First-principles data

We ran DD-RSH-CAM on MgLaNO (Pmc21) and found that its calculated smallest direct gap is 2.602 eV.
When alpha-Zr2N2S is calculated with PBEsol, the calculated smallest direct gap is 1.564 eV.
When Be2SSe (I-42d) (+0.8% uniaxial strain along [100]) is calculated with RS-DDH, the calculated smallest direct gap is 3.906 eV.
When TiSe2Cl2 (P-1) (lattice parameters set to ZrSe2Cl2 values) is calculated with optB88-vdW, the calculated smallest direct gap is 0.761 eV.
When SrInO6I (P312) (on the lattice of RaInO6I) is calculated with B3LYP, the calculated smallest direct gap is 3.831 eV.
We ran PBE0 on SrLuAgSe3 (Cmcm) and found that its calculated smallest direct gap is 3.081 eV.
When SrZrSi2O7 (C2) (on the lattice of SrZrGe2O7) is calculated with r²SCAN50, the calculated smallest direct gap is 9.715 eV.
We ran RS-DDH on AgSnSeF (P4/nmm) and found that its calculated smallest direct gap is 1.853 eV.
When Mg3Hg2Se5 (R3m) (lattice parameters set to Cd3Hg2Se5 values) is calculated with PBEsol, the calculated smallest direct gap is 0.315 eV.
When In3AlN3As (Cm) is calculated with PBE0, the calculated smallest direct gap is 1.377 eV.
We ran HISS on Al3GaP2As2 (Amm2) (+1.6% uniaxial strain along [100], other dimensions held) and found that its calculated smallest direct gap is 2.346 eV.
When GaAlN2 (R3m) (P = 4 GPa) is calculated with GW (G0W0 from r²SCAN), the calculated smallest direct gap is 4.540 eV.
When Sr3Al2As3P (C2) (uniaxially strained by -2.4% along [100]) is calculated with r²SCANh, the calculated smallest direct gap is 2.099 eV.
When PoGa2S4 (I4/m) ((001) biaxial strain, ε = +2.4%) is calculated with RS-DDH, the calculated smallest direct gap is 2.914 eV.
We ran HSE06 on SrZnAs (C2/m) and found that its calculated smallest direct gap is 1.390 eV.
We ran PBEsol on SrMg3O4 (Cmmm) (on the lattice of CaMg3O4) and found that its calculated smallest direct gap is 3.673 eV.
We ran HSE06 on Ca2CdTe2S (Immm) and found that its calculated smallest direct gap is 2.304 eV.
When Cd2Ga2O5 (R3m) is calculated with r2SCAN, the calculated smallest direct gap is 0.442 eV.
When CaAl2S4 (R-3m) is calculated with rVV10, the calculated smallest direct gap is 1.438 eV. Measurements on CaAl2S4 (Fddd) find a band gap of 4.83 eV (single crystal, 13 K, optical absorption).
We ran r2SCAN on CsPbBr3 (Cmcm) and found that its calculated smallest direct gap is 3.250 eV.
We ran HSE06 on Ba2Sb2O7 (Imma) and found that its calculated smallest direct gap is 3.315 eV.
We ran GW (G0W0 from PBE) on GaAl2As3 (C2221) (on the lattice of GaAl2P3) and found that its calculated smallest direct gap is 1.650 eV.
We ran GW (G0W0 from PBEsol) on YSc2InN4 (I4/mmm) (uniaxially strained by -1% along [110]) and found that its calculated smallest direct gap is 1.645 eV.
When Li4AgCl5 (R3m) (+2% strain along [1-100], no Poisson relaxation) is calculated with HSE12s, the calculated smallest direct gap is 4.394 eV.
We ran evGW@r²SCAN on monoclinic HfO2 (strained +1.12% in shear between [001] and [010]) and found that its calculated smallest direct gap is 6.516 eV. In the lab, unstrained HfO2 (monoclinic, P21/c) shows a smallest direct gap of 5.61 eV (powder, 300 K, diffuse reflectance).
When pyrite-type MgO2 ((001)-plane biaxial strain: -4.5%, cell clamped out of plane) is calculated with r2SCAN, the calculated smallest direct gap is 5.081 eV. In the lab, MgO2 (Pa-3) shows an optical gap of 4.41 eV (nanostructure, UV-Vis absorption).
We ran r2SCAN on Cd6HfO8 (Fm-3m) and found that its calculated smallest direct gap is 0.738 eV.
We ran vdW-DF3-opt2 on Rb3ClBr2 (P-3m1) (lattice parameters set to Cs3ClBr2 values) and found that its calculated smallest direct gap is 3.820 eV.
When NaLiTe (P4/nmm) is calculated with HSE06, the calculated smallest direct gap is 3.054 eV.
When MgZnSeTe (R3m) ((0001) biaxial strain, ε = +0.8%) is calculated with HSE06, the calculated smallest direct gap is 2.482 eV.
We ran Hartree-Fock on Ba2CdO3 (Immm) and found that its calculated smallest direct gap is 10.87 eV.
We ran DD-RSH-CAM on Al2SSe2 (Imm2) and found that its calculated smallest direct gap is 3.786 eV.